When Mo8CuAg (P-1) is calculated with r2SCAN, the ρ is 10.06 g/cm3, the average distance from each atom to its closest neighbor is 2.653 Å, the lattice constant a is 5.174 Å, the cell parameter along the b axis is 5.177 Å, the unit-cell parameter c is 6.395 Å and the average distance between Ag and its 14 nearest neighbours is 2.924 Å. We ran DD-r2SCANH on Ag3C3N3Te2S (Cm) and found that its theoretical band gap is 3.98 eV. When Cu2ZnCl4 (P-42m) is calculated with r2SCAN+SOC, the average electron effective mass is 0.36 mₑ. When LaAt3 (Cmcm) is calculated with rVV10 (remark: without LO-TO splitting), the top zone-centre optical mode is 125 1/cm. When dreyerite (BiVO4) ((001) biaxial strain, ε = +1.5%) is calculated with r2SCAN, the average volume per atom is 14.6 Å3/atom. As measured, unstrained BiVO4 (I41/amd) has a volume of 14.63 Å³/atom (diffraction). When CaScCu2Ge2 (P-3m1) is calculated with PBEsol (remark: without LO-TO splitting), the top zone-centre optical mode is 251 1/cm. When Mg4LaAg (P4/mmm) is calculated with AM05, the average volume per atom is 23.1 Å3/atom. When Hf4NiGe (I422) is calculated with HSE06, the theoretical band gap is 0.00 eV. When ZrPtGa (P63/mmc) (+1.5% uniaxial strain along [11-20], other dimensions held) is calculated with r2SCAN, the average distance from each atom to its closest neighbor is 2.707 Å, the smallest first-neighbour distance of platinum is 2.575 Å and the maximum distance from Pt to its first-shell neighbors is 2.597 Å. When Cs2Li3AgCl4I2 (P1) is calculated with r2SCAN, the static dielectric constant is 6.1. When Mg3Cu2In (P4/mmm) is calculated with r2SCAN, the average volume per atom is 17.7 Å3/atom. When PdAu2In (F-43m) is calculated with PBEsol, the mean density of states in a window of roughly ±0.2 eV centred on E_F is 0.323 states/eV per atom, the average Fermi velocity is 11.63 10⁵ m/s and the energy per atom referenced to the P4/mmm structure is 32.21 meV/atom.